First-principles data

DFT (r2SCAN) predicts that BaFe2TiO6 [R3] (on the lattice of BaFe2HfO6) has a maximum local spin moment of 3.935 μB.
DFT-LDA gives La3FeAl2O9 [Cmmm] (remark: doubtful) a maximum local spin moment of 1.070 μB.
DFT (PBE) gives NiCO3 [R-3c] (remark: not the ground state) a maximum local spin moment of 1.610 μB. As measured, it has an ordered moment of 1.9 μB (for Ni, at 4.5 K, by neutron diffraction, on a powder).
rev-vdW-DF2 predicts that CrMnP2S6 [C2] (+1% biaxial strain in the (001) plane) has a maximum local spin moment of 3.955 μB, an elastic strain energy of 1.621 meV atom⁻¹ and a mean in-plane stress σ∥ (positive = tensile) of 1.491 GPa.
DFT (PBE) predicts that LaSc2RuO6 [R3] (+6.75% shear strain between [0001] and [1-100]) has a maximum local spin moment of 0.802 μB.
DFT (r2SCAN) gives Zn2Cr2Nb2O9 [P1] a maximum local spin moment of 3.630 μB.
DFT-LDA gives Ba2OsGaO6 [Fm-3m] (remark: not the ground state) a maximum local spin moment of 1.175 μB.
DFT (r2SCAN) predicts that Na3BiFe2O6 [C2/m] has a maximum local spin moment of 4.070 μB.
PBE+U predicts that SrCrSi2O7 [Cmcm] has a maximum local spin moment of 2.160 μB.
PBE+U predicts that Gd3Zn4Ge4 [Immm] has a maximum local spin moment of 6.970 μB.
PW91 gives CsKRuF6 [F-43m] a maximum local spin moment of 1.508 μB.
DFT (PBEsol) predicts that FeCo3Pt2 [P3m1] has a maximum local spin moment of 2.821 μB.
hybrid DFT (HSE06) predicts that Mn2PBr [P3m1] has a maximum local spin moment of 4.037 μB.
DFT (PBE) gives HFeSe2 [Pnnm] (-1% biaxial strain in the (001) plane) a maximum local spin moment of 0.799 μB, an elastic strain energy of 1.532 meV atom⁻¹ and a mean in-plane stress σ∥ (positive = tensile) of -1.993 GPa.
hybrid DFT (HSE06) predicts that NiO [Fm-3m] (remark: not the ground state) has a maximum local spin moment of 1.732 μB. As measured, it has an ordered moment of 2 μB (for Ni, bulk).
DFT (PBE) predicts that rhodochrosite (MnCO3) [R-3c] (+1.5% shear strain between [0001] and [11-20]) (remark: not the ground state) has a maximum local spin moment of 4.230 μB, an elastic strain energy of 0.263 meV atom⁻¹ and a shear stress of 0.534 GPa. Experimentally, unstrained MnCO3 (calcite, R-3c) has an ordered moment of 5 μB (for Mn).
DFT (PBE) predicts that La2ScRuO6 [P4/mmm] (at 6 GPa) (remark: doubtful) has a maximum local spin moment of 0.572 μB.
WC predicts that a 2D form of MnSb2Se2Te2 has a maximum local spin moment of 3.973 μB.
SCAN predicts that PbVO3 [P4mm] (+2.25% biaxial strain in the (001) plane) has a maximum local spin moment of 0.978 μB.
hybrid DFT (HSE06) gives NiAs-type CrTe [P63/mmc] (+1% uniaxial strain along [11-20]) a maximum local spin moment of 3.924 μB. When unstrained CrTe (NiAs type, P63/mmc) is measured, the ordered moment is 2.45 μB (for Cr).
PBE+U predicts that NaNiV2O7 [P2/c] has a maximum local spin moment of 1.350 μB.
DFT (r2SCAN) gives rutile CoF2 (-3.6% biaxial strain in the (001) plane, other dimensions held) a maximum local spin moment of 2.726 μB, an elastic strain energy of 27.22 meV atom⁻¹ and a mean in-plane stress σ∥ (positive = tensile) of -10.60 GPa. When unstrained CoF2 (P42/mnm) is measured, the ordered moment is 2.57 μB (for Co, at a low temperature).
DFT (PBE) predicts that Hf2VSb3 [Cmcm] has a maximum local spin moment of 0.000 μB.
DFT (PBE) gives Pb2TiRuO6 [Pmm2] (-0.8% biaxial strain in the (001) plane) a maximum local spin moment of 0.448 μB, an elastic strain energy of 1.135 meV atom⁻¹ and a mean in-plane stress σ∥ (positive = tensile) of -1.827 GPa.
PBE+U gives H4CuO2Cl2 [C2/m] (remark: not the ground state) a maximum local spin moment of 0.692 μB.
PBE+U predicts that a 2D form of CuF2 has a maximum local spin moment of 0.827 μB.
DFT (PBEsol) predicts that BaLaCo2O6 [P4/mmm] (remark: doubtful) has a maximum local spin moment of 1.707 μB.
PBE+U gives ScZn3CrO6 [R3m] a maximum local spin moment of 3.010 μB.
DFT (PBE) gives SrMnCu8Ga4 [I4/mcm] a maximum local spin moment of 3.370 μB.
DFT (r2SCAN) predicts that SbNi3O6 [R3] has a maximum local spin moment of 1.640 μB.
DFT (r2SCAN) predicts that Mn3Ni3O8 [R-3m] has a maximum local spin moment of 4.130 μB.
DFT (r2SCAN) predicts that LiVOF2 [C2/c] has a maximum local spin moment of 1.860 μB.